## scheelite-type ScVO4, biaxial ε_∥ = -1%, (001) plane
HSE results
average volume per atom: 10.3 Å^3/atom
experimental value: unstrained ScVO4 (I41/amd): volume 11.79 Å³/atom (296 K, diffraction)

## cubic NaTaO3 [Pm-3m, No. 221]
LDA results
remark: doubtful
CBM effective mass: 0.39 m₀

## USbTe [P4/nmm]
r²SCAN results
density of electronic states g(E) within roughly 0.2 eV on either side of the Fermi level: 0.768 states/eV per atom
near-E_F spin polarization: 80.11 %
largest on-site spin moment: 2.664 μ_B
experimental value: ordered moment 1.93 μB (tetragonal P4/nmm, single crystal, for U, magnetization)

## BaSrTl4O4 [P2/m]
r²SCAN results
hole effective mass (harmonic mean over directions): 0.607 m₀